1. barium perchlorate (space group #70): r2SCAN+rVV10 average volume per atom 14 Å³/atom; vs experiment: volume 13.84 Å³/atom (298 K, diffraction)
2. H4 Hf1 Ti2 (space group #227): r²SCAN average volume per atom 9 Å³/atom
3. Bi1 Sc1 Se3 (space group #62): PBE average volume per atom 25 Å³/atom
4. CrRe3Co2B3 (space group Amm2), no spin: r²SCAN average volume per atom 10 Å³/atom
5. Ni9 Si4 Th1 (space group #46): r²SCAN average volume per atom 12 Å³/atom
6. AlHfTaO6 (space group P-1): PBE average volume per atom 11 Å³/atom
7. Ag1 F6 Tl1 (space group #90): r²SCAN average volume per atom 13 Å³/atom
8. K2MgF4 (space group I4/mmm): PBE0 average volume per atom 15 Å³/atom
9. H5 Ta4 V8 (space group #187): r²SCAN average volume per atom 11 Å³/atom
10. NaAgCrF6 (space group C2/c): r2SCAN+U average volume per atom 13 Å³/atom
11. Rb1 S1 Tl1 (space group #11): PBE average volume per atom 36 Å³/atom
12. F6 O2 Ru1 V1 (space group #4): r2SCAN+U average volume per atom 13 Å³/atom
13. Ni1 Pt1 Ta1 Te2 (space group #62): r2SCAN+rVV10 average volume per atom 21 Å³/atom
14. Hf1 Lu1 O4 Rb1 (space group #12): r²SCAN average volume per atom 16 Å³/atom
15. Cs3NiO2(O2)2 (space group P-1): r2SCAN+U average volume per atom 23 Å³/atom
16. CuGaBr4 (space group P-42c): HSEsol average volume per atom 29 Å³/atom
17. Li2ZnO2 (space group C2): r²SCAN average volume per atom 10 Å³/atom
18. Cs4V3F10 (space group C2/m): r2SCAN+U average volume per atom 19 Å³/atom
19. Pa1 S3 Tl1 (space group #62): r2SCAN+rVV10 average volume per atom 27 Å³/atom
20. UMnB4 (space group Pbam): r²SCAN average volume per atom 10 Å³/atom
21. Ag2 F12 Zn3 Zr1 (space group #123): r²SCAN average volume per atom 15 Å³/atom
22. Li4Mg3Hg2 (space group C2/m): r²SCAN average volume per atom 19 Å³/atom
23. Lu7Cr5O18 (space group P21/m): r2SCAN+U average volume per atom 11 Å³/atom
24. Ba1 S6 Sc2 Zr1 (space group #149): r2SCAN+rVV10 average volume per atom 27 Å³/atom
25. Ba3 O7 Sn2 (space group #139): HSEsol average volume per atom 15 Å³/atom
26. spinel NiRh2S4: r²SCAN average volume per atom 16 Å³/atom
27. Al1 Fe1 H2 O4 (space group #43): r²SCAN average volume per atom 8 Å³/atom
28. Ca2 Co1 Ga1 O5 (space group #5): r²SCAN average volume per atom 12 Å³/atom
29. silicon monophosphide (space group #194): r2SCAN+rVV10 average volume per atom 21 Å³/atom; vs experiment: SiP (Cmc21): volume 20.64 Å³/atom (293 K, diffraction)
30. barium ditelluride (space group #205): PBE average volume per atom 48 Å³/atom
31. strontium zirconium selenide (space group #62): r2SCAN+D3 average volume per atom 26 Å³/atom
32. B4 Ba1 Co2 Ru2 (space group #81): PBE average volume per atom 12 Å³/atom